Within r2SCAN, LiCr4Ga8 (space group I4/mmm) is found to have a computed band gap of 0.0 eV. double perovskite InO6Sr2Ta was studied in r2SCAN, where its computed band gap equals 4.8 eV. Experimentally, it has a band gap of 3.84 eV (powder, diffuse reflectance). Within DD-RSH-CAM, beta-Cl2Mg is found to have a computed band gap of 9.0 eV. As measured, Cl2Mg (R-3m) has a band gap of 9.2 eV. BeS4Zn3 (space group R3m, #160) was studied in r²SCAN+rVV10, where its computed band gap equals 3.2 eV. O2Pd (space group P-3m1, #164) was studied in HSE06, where its computed band gap equals 2.4 eV. AgS6TaTi2 (space group R-3, #148) was studied in r2SCAN, where its computed band gap equals 0.0 eV. Within HSE06, GaO12Ti4V (space group Cmm2, #35) is found to have a computed band gap of 2.6 eV. CeNNaTe (space group P4/nmm, #129) was studied in HSE06, where its computed band gap equals 1.4 eV. BrCu3I2 (space group Imm2, #44) was studied in HSE06, where its computed band gap equals 2.5 eV. Within r2SCAN, B8HNb4 (space group Cm, #8) (no spin) is found to have a computed band gap of 0.0 eV. Within DD-r²SCANH with spin-orbit coupling, CaIO2Sb (space group P21/m, #11) is found to have a computed band gap of 4.2 eV. Within HSE06, CuRbSe (space group P63/mmc, #194) is found to have a computed band gap of 1.2 eV.